Computed values

Compound & Space group & System & Theory & Remark & Result & measured \\
\hline
fluorite-type PtAl$_{2}$ & Fm-3m & $\mathrm{Cr_{Pt}}$ defect, substitution level 1/8 & LAK & doubtful: it includes the strain energy of another functional's geometry & substitution energy 4.38 eV & - \\
GaB$_{2}$As$_{2}$Sb & Imm2 & - & r2SCAN & - & electronic DOS in a window of about ±0.2 eV centered on the Fermi energy 0.066 states/eV per atom & - \\
LuCoH3 & Cmcm & neutral H vacancy (4-fold site), 30-atom cell & r2SCAN & - & maximum host-atom displacement Δr$_{max}$ 0.087 angstrom & - \\
SnSi2Ge3 & C2221 & - & r2SCAN & - & Voigt–Reuss–Hill shear modulus 53.13 GPa; Young's modulus (Voigt–Reuss–Hill average) 128.3 GPa; Voigt-Reuss-Hill Poisson ratio ν$_{VRH}$ 0.208; empirically estimated Vickers hardness 8.022 GPa; longitudinal wave velocity of the polycrystalline aggregate 5.577 km/s; polycrystalline shear wave velocity 3.387 km/s & - \\
SrSnO3 & P21/m & neutral Cu interstitial, 30-atom cell & r2SCAN & - & maximum host-atom displacement Δr$_{max}$ 0.295 angstrom & - \\
Mg$_{5}$Pd & P4/mmm & $\mathrm{V_{Pd}}^{0}$ defect, periodic cell with 24 atoms & HSEsol & - & electronic DOS in a window of about ±0.4 eV centered on the Fermi energy 0.326 states/eV per atom & - \\
Zr3SnTe8 & P63mc & neutral Te interstitial, 24-atom cell & HSE06 & - & electronic DOS in a window of about ±0.4 eV centered on the Fermi energy 0.189 states/eV per atom & - \\
(0001) alpha-Hf surface & - & t$_{film}$ = 15.0 Å & rSCAN & - & E$_{vac}$ − E$_{F}$ 4.55 eV & Hf (P63/mmc): work function 3.6 eV (thermionic) \\
PbCu$_{2}$O$_{2}$ & I4$_{1}$/amd & - & MACE-MPA-0 (machine-learned potential) & - & V/N 15.4 Å³ per atom & PbCu2O2 (C2/c): volume 15.08 Å³/atom (diffraction) \\
MgCd2Se3 & Cm & neutral Mg interstitial, 24-atom cell & DSH & - & calculated largest gap near E$_{F}$ 1.084 eV; calculated E$_{gap}$ (HOMO-LUMO) 0.981 eV & - \\
AuBi$_{2}$Sb & R-3m & $\mathrm{V_{Sb}}^{0}$ defect, periodic cell with 28 atoms & N12 & - & electronic DOS in a window of about ±0.4 eV centered on the Fermi energy 0.486 states/eV per atom & - \\
Mg$_{3}$Au & P31m & $\mathrm{Ni_{Au}}$ defect, substitution level 1/18 & r2SCAN & - & electronic DOS in a window of about ±0.4 eV centered on the Fermi energy 0.280 states/eV per atom & - \\
β-TeO$_{3}$ & - & $\mathrm{Sn_{Te}}$ defect, substitution level 1/8 & PBEsol+SOC & - & M$_{tot}$ per cell 2 μ_B; largest atomic spin magnetic moment 0.152 μ_B; maximum absolute m$_{orb}$ over all atomic sites 0.003 μ_B & - \\
PbHgZn$_{2}$Te$_{4}$ & Pmm2 & $\mathrm{V_{Te}}^{0}$ defect (next to 1 Hg, 1 Pb and 2 Zn), 32-atom host supercell, chemical potentials taken from the elemental phases & HSE06 & - & defect formation enthalpy ΔH$_{f}$ 1.32 eV & - \\
Ag$_{2}$CdGeS$_{4}$ & I-42m & $\mathrm{V_{Ag}}^{0}$ defect, 32-atom host supercell, chemical potentials taken from the elemental phases & PBEsol & - & defect formation enthalpy ΔH$_{f}$ 0.78 eV & - \\
Zr$_{4}$GaSnC$_{2}$ & P-6m2 & - & HSE06 & - & calculated electronic band gap 0.00 eV & - \\
(110) Cu$_{2}$AlTeSe$_{2}$ surface & Cmc2$_{1}$ & t$_{film}$ = 11.9 Å & r2SCAN & - & γ$_{surf}$ 0.44 J m⁻² & - \\
In4Ga2P5As & Cm & neutral P vacancy (site 5 of 5), 36-atom cell, from the pure elements & LDA & doubtful: it includes the strain energy of another functional's geometry & defect formation enthalpy ΔH$_{f}$ 2.90 eV & - \\
CuAlSe$_{2}$ & P4$_{2}$/m & - & r²SCAN+D3(BJ) & - & V/N 24.9 Å³ per atom & CuAlSe2 (I-42d): volume 21.54 Å³/atom (diffraction) \\
Cu$_{5}$SbAs$_{2}$Se$_{8}$ & P1 & near configuration & optPBE-vdW & doubtful: it includes the strain energy of another functional's geometry & pair binding energy (negative = bound) -0.612 eV & - \\
marrite (AgPbAsS$_{3}$) & - & (001) surface plane, t$_{film}$ = 10.8 Å & TM & - & conduction band minimum below the vacuum level 3.71 eV & - \\
ZrIn$_{2}$Ga & I4/mmm & - & PBEsol & - & electronic DOS in a window of about ±0.2 eV centered on the Fermi energy 0.299 states/eV per atom; mean carrier speed at the Fermi energy 7.256 10⁵ m/s; Voigt–Reuss–Hill shear modulus 63.56 GPa; Young's modulus (Voigt–Reuss–Hill average) 156.1 GPa; second-order elastic constant C$_{11}$ 162.2 GPa; second-order elastic constant C$_{12}$ 90.17 GPa & - \\
Ti3Ge & I4/mmm & Si substituting for Ge, 1 in 9 & PET-OMat-S (machine-learned potential) & - & substitution energy -0.17 eV & - \\
HgZn$_{3}$O$_{4}$ & Pmn2$_{1}$ & $\mathrm{Se_{O}}$ defect (site 2 of 3), substitution level 1/16 & GW (G0W0@r²SCAN) & doubtful & calculated largest gap near E$_{F}$ 0.660 eV & - \\
α-MoB$_{2}$ & P6/mmm & - & rMS-RPBEl & - & electronic DOS in a window of about ±0.4 eV centered on the Fermi energy 0.480 states/eV per atom & - \\
(110) TaPd$_{2}$Zn surface & P4/mmm & t$_{film}$ = 4.0 Å & r2SCAN & - & electronic DOS in a window of about ±0.2 eV centered on the Fermi energy 0.750 states/eV per atom & - \\
ZnTe & P6$_{3}$mc & - & r2SCAN & - & V/N 28.6 Å³ per atom & ZnTe (F-43m): volume 28.22 Å³/atom (diffraction) \\
KLiZnTe$_{2}$ & I-4m2 & $\mathrm{Te_{Zn}}^{0}$ defect, 25-atom host supercell, chemical potentials taken from the elemental phases & PBEsol & - & defect formation enthalpy ΔH$_{f}$ 2.11 eV & - \\
Nb3Si2 & P4/mbm & Gd substituting for Nb (4-fold site), 1 in 18 & PBEsol & - & electronic DOS in a window of about ±0.4 eV centered on the Fermi energy 0.574 states/eV per atom; spin polarization near the Fermi level -0.86 %; M$_{tot}$ per cell 6.982 μ_B; largest atomic spin magnetic moment 6.925 μ_B & - \\
Cs$_{5}$KH$_{4}$F$_{2}$ & C2/m & - & PET-MAD-S 1.6 (machine-learned potential) & - & V/N 28.5 Å³ per atom & - \\
(001) BaAsF surface & Cmcm & t$_{film}$ = 6.5 Å & optPBE-vdW & - & IP 3.38 eV & - \\
BaWO$_{4}$ & P2$_{1}$/m & $\mathrm{S_{O}}$ defect (site 2 of 3), substitution level 1/16 & LDA & doubtful: it includes the strain energy of another functional's geometry & substitution energy 2.96 eV & - \\